With r2SCAN meta-GGA, we obtain for DyMg5CuAg3 (R3m) a cell volume per atom of 19.3 Å3/atom.
With DD-r2SCANH, we obtain for NaAlS2 (R-3m) a calculated band gap of 4.36 eV.
Calculations on spinel CdIn2Se4 (Fd-3m) with HSE06 hybrid DFT yield a net magnetic moment μ of 0.00 μ_B/atom.
With r2SCAN+rVV10, we obtain for HfSe2I2 (C2/m) a lowest optical phonon frequency at Γ of 47 1/cm and a highest phonon frequency at Γ with the non-analytical term correction of 315 1/cm.
With r2SCAN+D4, averaged at 300 K, we obtain for SeS2 (P-3m1) a mean hole effective mass mh* of 0.69 m_0.
With GGA-PBEsol, we obtain for AcTh2 (I4/mmm) a density ρ of 11.45 g/cm³ and a total DOS at the Fermi energy of 1.62 per eV per atom.
With r2SCAN meta-GGA, we obtain for β-tin-type InSb (I-4m2) a cell volume per atom of 27.6 Å3/atom. In experiments on InSb (F-43m), the volume is 33.85 Å³/atom (diffraction).
With DFT-LDA, we obtain for SrPd2Zn2 (I4/mmm) (compare: mixture) a DFT-LDA bandgap Eg of 0.00 eV.
With GGA-PBEsol, we obtain for SrTl2Pb (P4/mmm) a net magnetic moment μ of 0.00 μ_B/atom.
Calculations on CsScH4 (P4/mmm) with r2SCAN+rVV10 yield a heat of formation of -0.37 eV atom⁻¹.
With derived from perturbation theory for the dielectric response (r2SCAN), we obtain for ZrTi2S6 (C2/m) a maximum principal value of the zirconium Born effective charge tensor of 8.55 e and a greatest of the three principal refractive indices of 3.85.
With r2SCAN meta-GGA, we obtain for CaH (Fm-3m) a heat of formation of -0.19 eV atom⁻¹.
With r2SCAN meta-GGA, we obtain for Nb2FeC (P63/mmc) a Fermi velocity (RMS average) of 3.41 10⁵ m/s.
Calculations on ZrOF2·6H2O (P2/m) with a learned potential, harmonic, on a structure that the potential relaxed and DFT didn't yield a wavenumber of the lowest-lying q = 0 optical phonon computed with an ML potential (negative for an unstable mode) of 69 1/cm, a highest Γ-point phonon frequency without LO-TO splitting (machine-learning potential) of 3590 1/cm, a minimum phonon frequency over cell-doubling q-points with a machine-learned interatomic potential (negative values denote imaginary frequencies) of 28 1/cm, a most negative phonon frequency (MLIP, 0 if no imaginary modes) of 0 1/cm, a highest phonon wavenumber calculated with a machine-learning force field of 3600 1/cm and a mean phonon frequency ⟨ω⟩ (MLIP) of 1107 1/cm.
Calculations on PdSnS (R3) with HSE06 hybrid DFT yield a cell volume per atom of 19.3 Å3/atom.
With a learned potential, quasi-harmonic to first order, on a structure that the potential relaxed and DFT didn't, we obtain for Zr3Ti2Sn4 (P63/mcm) a mean linear thermal expansivity at 300 K calculated with a machine-learned force field (MLFF) of 9.5 ppm/K, a MLIP-predicted mean CLTE, 300 K to 1000 K of 9.9 ppm/K, a Grüneisen γ (300 K, ML potential) of 1.68, a thermal pressure coefficient at 300 K from a machine-learning potential of 3.18 MPa/K, a linear thermal expansion coefficient along the a axis at 300 K from a machine-learning potential of 9.5 ppm/K and a linear thermal expansion coefficient along the b axis at 300 K from a machine-learned potential of 9.5 ppm/K.
With r2SCAN+rVV10, we obtain for Tl3In3TeS2 (P31m) a net magnetic moment μ of 0.00 μ_B/atom.
Calculations on omeiite (OsAs2) with HSE06 hybrid DFT yield a calculated band gap of 1.27 eV. As measured, it has a band gap of 0.9 eV (powder, 300 K, optical reflectance).
Calculations on Cs2RbAlCl6 (Fm-3m) with r2SCAN+rVV10 yield a calculated band gap of 5.53 eV.
Calculations on Lu2NiPd (R-3m) with r2SCAN meta-GGA yield a net magnetic moment μ of 0.00 μ_B/atom.
Calculations on CsGaO2 (Cmc21) with HSE06, on the structure from r2SCAN, of the electrons alone, at long wavelengths yield a refractive index from the HSE06 hybrid functional of 1.645 and a Δn (HSE06) of 0.054.
With r2SCAN meta-GGA, we obtain for NbNiTe2 (Pmna) a density ρ of 7.09 g/cm³, an energy relative to competing phases of -32 meV/atom, a cohesive energy of 4.40 eV atom⁻¹ and a total DOS at the Fermi energy of 0.52 per eV per atom.
With r2SCAN meta-GGA, we obtain for Li7Si2 (R-3m) an ω_max(Γ) without LO-TO splitting of 486 1/cm, a frequency of the lowest-lying optical mode of 57 1/cm and a root mean square phonon frequency ω_rms of 308 1/cm.
Calculations on GeH3Cl (Cmc21) with HSE06 hybrid DFT yield a calculated band gap of 6.02 eV.
Calculations on Ca3GeN (Pm-3m) with r2SCAN meta-GGA yield a cell volume per atom of 22.0 Å3/atom. When Ca3GeN (Pm-3m) is measured, the volume is 21.53 Å³/atom (diffraction).
With r2SCAN meta-GGA, we obtain for CsLiRe2O8 (P-3m1) a density ρ of 4.63 g/cm³, an energy relative to competing phases of 12 meV/atom and a cohesive energy of 5.35 eV atom⁻¹.
With HSE06+D3, we obtain for Sb2S2ICl (Pmc21) a calculated band gap of 2.31 eV.
Calculations on IrPd6Pt9P2 (C2/m) with r2SCAN meta-GGA yield a photon-energy span of the hyperbolic band of 0.00 eV, a C* of 4, a CIELAB lightness of 85, a colour coordinate a* of 0.00, a CIELAB b* of 4 and a minimum ħω_p over polarizations of 2.50 eV.
With HSE06 hybrid DFT, we obtain for Li2SrSnS4 (I-42m) a calculated band gap of 3.64 eV. Experimentally, Li2SrSnS4 (I-42m) has a band gap of 3.1 eV (powder, optical absorption edge).
With r2SCAN meta-GGA, we obtain for rock-salt NaF (Fm-3m) a cell volume per atom of 12.1 Å3/atom. Measurements on it find a volume of 12.49 Å³/atom (341 K, diffraction).
Calculations on NaSnSb (P63mc) (temperature: 300) with PET-OMAD, anharmonic (SCPH), static frequency at 300 K (on a structure that the potential relaxed and DFT didn't) yield a static frequency of the lowest Γ-point optical phonon at 300 K from SCPH with a machine-learned potential of 14 1/cm.
Calculations on AuBI4 (P-42c) (temperature: 300, bands: hse06, carriers: holes, doping: 19) with strained cells' stresses (r2SCAN+rVV10) yield a longitudinal elastic constant supplied to AMSET of 27 GPa.